{"compound": "Ca8Te3SeF8", "space_group": "C2/m", "method": "HSE12s", "calculated Eg [eV]": 2.46}
{"compound": "VS₃", "space_group": "P-1", "system": "[100]–[010] shear strain: +4.5%", "method": "HSE06+D3(BJ)", "net magnetic moment μ [Bohr magnetons per atom]": 0.00}
{"compound": "Cd₅HgS₃Se₃", "space_group": "P3m1", "method": "SevenNet-l3i5 (machine-learned potential)", "minimum optical phonon frequency ω_min at the Γ point (imaginary modes negative) [1/cm]": 19.80}
{"compound": "PbTi3O7", "space_group": "P21/m", "method": "PBEsol", "atomic volume [Å³ per atom]": 12.1}
{"compound": "rock-salt SnC", "method": "PET-MAD-S 1.6 (machine-learned potential)", "atomic volume [Å³ per atom]": 13.4}
{"compound": "C₁₁H₂₀N₂Se₃", "space_group": "P1", "method": "HSE06+D3(BJ)", "calculated minimum direct energy gap [eV]": 2.781}
{"compound": "gamma-MoC", "method": "MACE-MPA-0 (machine-learned potential)", "c44 [GPa]": 111.2, "Poisson's ratio (Hill)": 0.324, "speed of sound (longitudinal, polycrystalline) [km/s]": 8.021, "shear sound speed (polycrystalline) [km/s]": 4.096, "Debye temperature from elastic constants [K]": 628.4, "experimental value": "MoC (hexagonal): Poisson's ratio 0.204; MoC (phase not stated): Debye temperature 620 K"}
{"compound": "Zr₂HgGa", "space_group": "P4/mmm", "method": "TM", "density of states N(E) averaged over approximately EF ± 0.2 eV [states/eV per atom]": 0.750, "average band velocity magnitude at EF [10⁵ m/s]": 3.962}
{"compound": "C₂₄H₂₀Si", "space_group": "P-42₁c", "system": "-0.5% (110) biaxial strain", "method": "HSE06+D3", "lattice constant a [Å]": 11.38, "c lattice constant [Å]": 6.742, "mass per unit volume [g/cm^3]": 1.279, "average nearest-neighbor distance [Å]": 1.129, "shortest H–neighbor distance in the first coordination shell [Å]": 1.082, "largest H–ligand distance in the first coordination shell [Å]": 1.085, "experimental value": "unstrained C24H20Si (P-421c): a = 11.448, c = 7.064 Å (293 K, diffraction)"}
{"compound": "C16H48Ge4Al2P2", "space_group": "P-1", "method": "r2SCAN+D3(BJ)", "CBM effective mass [m0]": 3.77}
{"compound": "CaMg₂Ag₄", "space_group": "I4/mmm", "method": "r2SCAN", "reflectivity R(λ = 589 nm) [%]": 81.36, "n(589 nm)": 0.957, "imaginary refractive index (589 nm)": 4.087, "n(193 nm)": 0.805, "imaginary refractive index (193 nm)": 1.352}
{"compound": "LaRuGeSi", "space_group": "P2₁/m", "method": "HSE06", "formation energy per atom [eV per atom]": -0.98}
{"compound": "N-Nb₂O₅", "system": "+1% (001) biaxial strain", "method": "HSE06", "calculated minimum direct energy gap [eV]": 3.546, "ΔE vs. the undeformed cell [meV/atom]": 3.637, "half-trace of the in-plane stress tensor (compression negative) [GPa]": 4.106, "experimental value": "unstrained Nb2O5 (orthorhombic, Pbam): band gap 3.5 eV"}
{"compound": "Ba₂BiTaO₆", "space_group": "Pmm2", "method": "PBEsol", "minimum optical phonon frequency ω_min at the Γ point (imaginary modes negative) [1/cm]": 33.20, "⟨ε∞⟩": 4.839, "direction-averaged n(0)": 2.200}
{"compound": "Ca₃NiMnO₆", "space_group": "R-3c", "method": "MACE-MPA-0 (machine-learned potential)", "remark": "not the ground state", "atomic volume [Å³ per atom]": 11.9}
{"compound": "NpSb", "space_group": "P4/mmm", "method": "PET-OMat-S (machine-learned potential)", "K0 [GPa]": 65}
{"compound": "orthorhombic CHN", "space_group": "Imm2", "method": "RPA@r2SCAN", "formation energy per atom [eV per atom]": 0.29}
{"compound": "LaRhGa4Si2", "space_group": "P4/mmm", "method": "r2SCAN+SOC", "atomic volume [Å³ per atom]": 18.3}
{"compound": "C₄H₂N₄S₄", "space_group": "C2/c", "system": "3 GPa", "method": "LDA", "hole effective mass (harmonic mean over directions) [m0]": 2.507}
{"compound": "Mg3N2", "space_group": "P-3m1", "system": "-1.5% biaxial strain in the (11-20) plane", "method": "PBEsol", "atomic volume [Å³ per atom]": 11.3}
{"compound": "MnFePt₂Ni₄", "space_group": "Pmm2", "method": "PBEsol", "net magnetic moment μ [Bohr magnetons per atom]": 1.21}
{"compound": "ZrPd₂O₆", "space_group": "P-31m", "method": "MACE-MPA-0+D3(BJ) (machine-learned potential)", "atomic volume [Å³ per atom]": 11.6}
{"compound": "Ge₂Sb₂Se₅", "space_group": "P3m1", "method": "LDA", "remark": "doubtful: it includes the strain energy of another functional's geometry", "relative energy vs. the P-3m1 ordering with 29% heteroatomic pairs [meV/atom]": 44.28}
{"compound": "GeSnSTe", "space_group": "R3m", "method": "r2SCAN", "formation energy per atom [eV per atom]": -0.21}